- rocksalt magnesium monoxide: MS2 computed smallest direct gap 4.926 eV; vs lab value: band gap 7.83 eV (rock salt)